Calculated properties

Formula  Space group  Case  Method  Volume [Å³ per atom]  measured
tetragonal EuSe$_{2}$  I4/mcm  -  r2SCAN+rVV10  25.5  -
K2Dy4Cu4S9  C2/m  -  DFT-PBE  21.5  volume 21.20 Å³/atom (diffraction)
tetragonal Mn(BF$_{4}$)F  I-4  -  r2SCAN+U  12.1  -
triclinic Ca$_{3}$Al$_{2}$Ir$_{2}$O$_{12}$  P1  -  r2SCAN+rVV10  10.9  -
orthorhombic Ra$_{2}$CdAs$_{2}$  Cmc2$_{1}$  -  r2SCAN+rVV10  34.6  -
tetragonal CeMnC  P4$_{2}$/mmc  -  DFT-r2SCAN  17.3  -
tetragonal ErMo$_{2}$O$_{7}$  I4/mmm  -  DFT-r2SCAN  12.1  -
CoC4N3  R-3c  -  DFT-r2SCAN  10.8  -
monoclinic VP$_{2}$O$_{7}$  P2$_{1}$  -  r2SCAN+U  11.2  volume 12.38 Å³/atom (diffraction)
orthorhombic Sb$_{2}$O$_{3}$  Pna2$_{1}$  -  DFT-PBE  24.4  Sb2O3 (Fd-3m): volume 17.10 Å³/atom (diffraction)
jeppeite (K$_{2}$Ti$_{6}$O$_{13}$)  C2/m  -  DFT-r2SCAN  12.7  volume 12.73 Å³/atom (diffraction)
tetragonal BaNd$_{2}$FeO$_{5}$  I4/mcm  -  r2SCAN+U  14.9  -
orthorhombic Li$_{7}$Cu$_{2}$Ga  Imma  -  DFT-r2SCAN  14.9  -
orthorhombic AgMnF3  #62  -  r2SCAN+U  13.5  -
SrPb  P4/mmm  -  DFT-PBE  34.6  SrPb (Cmcm): volume 35.66 Å³/atom (diffraction)
orthorhombic RbVN$_{2}$  Cmce  -  DFT-r2SCAN  18.6  -
cubic Ba$_{2}$NiSnO$_{6}$  Fm-3m  -  DFT-r2SCAN  12.9  -
orthorhombic TcCo$_{2}$RuP$_{2}$  Pmn2$_{1}$  -  DFT-r2SCAN  11.6  -
LaHf4Zn8  P4/mmm  -  DFT-r2SCAN  18.4  -
orthorhombic CoNi$_{3}$Ga  Cmmm  -  DFT-r2SCAN  11.1  -
Lu2NbO5(OH)  P-1  no spin  DFT-r2SCAN  11.8  -
monoclinic NiVO$_{3}$  C2  -  r2SCAN+U  9.8  -
orthorhombic HoAgSe$_{2}$  P2$_{1}$2$_{1}$2$_{1}$  -  DFT-r2SCAN  24.6  -
AlB2-type HfB$_{2}$  P6/mmm  -  DFT-PBE  10.0  volume 9.90 Å³/atom (diffraction)